SbGaSe2Te (space group P3m1) by r²SCAN+D3(BJ) => formation energy -0.29 eV/atom
Ni3Cu3Sn2 (space group R-3m) by DFT (r2SCAN) (remark: doubtful: it includes the strain energy of another functional's geometry) => formation energy -0.01 eV/atom
Cs2Au2I3Cl3 (space group Fmm2) by PET-OMAD-S+D3(BJ) (machine-learned potential) => formation energy -1.06 eV/atom
Hf3V2Te10 (space group P-3m1) by DFT (LDA) (remark: doubtful: it includes the strain energy of another functional's geometry) => formation energy -0.58 eV/atom
AgBiGe2P4 (space group I-4) by PET-OMat-S (machine-learned potential) => formation energy 0.10 eV/atom
ZrNb5N6 (space group C2/m) by DFT (PBE) => formation energy -1.14 eV/atom
rock-salt barium monotelluride by PBE+D3(BJ) => formation energy -1.80 eV/atom [expt.: formation enthalpy = -266 kJ/mol, or -1.38 eV/atom (NaCl type (B1), 298 K)]
BaPbZr<sub>2</sub>O<sub>6</sub> (space group #38) by MACE-MPA-0+D3(BJ) (machine-learned potential) => formation energy -3.05 eV/atom
LaScAl<sub>2</sub>O<sub>6</sub> (space group #14) by r²SCAN+D3(BJ) (remark: doubtful: it includes the strain energy of another functional's geometry) => formation energy -3.40 eV/atom
AlCl2Hf2Pd3 (space group I-4m2, No. 119) by SevenNet-0 (machine-learned potential) (remark: doubtful: it includes the strain energy of another functional's geometry) => formation energy -0.93 eV/atom
InBiSTe<sub>2</sub>, two-dimensional structure by DFT (PBE) => formation energy -0.25 eV/atom
In<sub>5</sub>AlAs<sub>4</sub>P<sub>2</sub> (space group #25) by LAK (remark: doubtful: it includes the strain energy of another functional's geometry) => formation energy -0.46 eV/atom
WMoS2Se2 (space group Pm) by PET-OMat-S (machine-learned potential) (remark: doubtful: it includes the strain energy of another functional's geometry) => formation energy -0.72 eV/atom
NiCuIn (space group P3m1) by SevenNet-0 (machine-learned potential) => formation energy 0.15 eV/atom
cubic BaTiO3 (space group Pm-3m) by DFT (PBEsol) => formation energy -3.22 eV/atom [expt.: BaTiO3 (P4mm): formation enthalpy = -1660 kJ/mol (298 K, Barin's thermochemical tables)]
K<sub>2</sub>AuYCl<sub>6</sub> (space group #225) by PET-OMat-S (machine-learned potential) => formation energy -1.81 eV/atom